With PET-OMAD-S+D3(BJ) (machine-learned potential), we obtain for CsPt2Se3 in R-3m (+0.5% biaxial strain in the (0001) plane) a cell volume per atom of 25.9 Å³ per atom. Calculations on Na2CsS3 (sodium cesium sulfide) in Amm2, orthorhombic with DFT-PBE yield a me* of 0.51 m_0. In experiments on GaP (F-43m), the volume is 20.24 Å³/atom (diffraction). Calculations on GaP (gallium phosphide) in P6_3/mmc, hexagonal with DFT (LDA) yield a cell volume per atom of 23.5 Å³ per atom. With MACE-MPA-0 (machine-learned potential), we obtain for TiFeCoNi in Pmm2 a cell volume per atom of 12.3 Å³ per atom. With DFT-PBE, we obtain for MgGeN2 in R-3m, rhombohedral (-2% biaxial strain in the (0001) plane) a mean electronic dielectric constant ε∞ of 5.882, a n∞ (orientational average) of 2.425 and a refractive index difference ne − no of -0.150. Calculations on B2NP in R3m, rhombohedral with WC yield a cell volume per atom of 8.7 Å³ per atom. With LDA+SOC, we obtain for the W-Ag compound WAg in Pm-3m, cubic (remark: doubtful: it includes the strain energy of another functional's geometry) a formation energy from the elements of 1.12 eV atom⁻¹. Calculations on chalcopyrite AgGaS2 (started as Cc) with WC yield a total energy with respect to the I-42d structure of 0.000 meV atom⁻¹. With DFT (r2SCAN), we obtain for VTiNbO6 in Cm (-1.5% biaxial strain in the (001) plane) a total magnetic moment per atom of 0.22 μ_B/atom. Calculations on TiTa3Co8 in P-4m2 (-3% biaxial strain in the (001) plane) with DFT-PBEsol yield a perpendicular strain ε⊥ along the (001) normal of 2.923 %. Calculations on Ba2FeTaO6 (barium iron tantalum oxide) in P4/mmm, tetragonal with PET-OMat-S (machine-learned potential) (remark: not the ground state) yield a Hill shear modulus of 91.60 GPa, a Hill-averaged Young's modulus of 226.2 GPa, an elastic stiffness c11 of 290.9 GPa, an elastic stiffness c12 of 91.03 GPa, an elastic stiffness c13 of 86.71 GPa and an elastic stiffness c33 of 194.1 GPa. Calculations on CdBi4Te7 in P-3m1 with rev-vdW-DF2 (remark: without LO-TO splitting) yield a maximum zone-center phonon frequency (no LO-TO splitting) of 139 1/cm.